Benchmark for CsCl-type SmCd (Pm-3m)

Volume
- expt.: 26.81 Å³/atom (diffraction)
- expt.: 27.44 Å³/atom (diffraction)
- calculated, MACE-MPA-0 (machine-learned potential): 27.85 Å³/atom
- calculated, r²SCAN: 27.27 Å³/atom
- calculated, GGA-PBEsol: 27.71 Å³/atom
- calculated, PET-OMat-S (machine-learned potential): 27.78 Å³/atom

Net moment
- expt.: 0.025 μB (saturation moment per atom, polycrystal, 77 K, magnetization)
- calculated, r²SCAN: 2.958 μB/atom
- calculated, GGA-PBEsol: 2.972 μB/atom

Lattice constant a
- expt.: 3.771 Å (diffraction)
- expt.: 3.779 Å (CsCl type, 298 K)
- calculated, GGA-PBEsol: 3.813 Å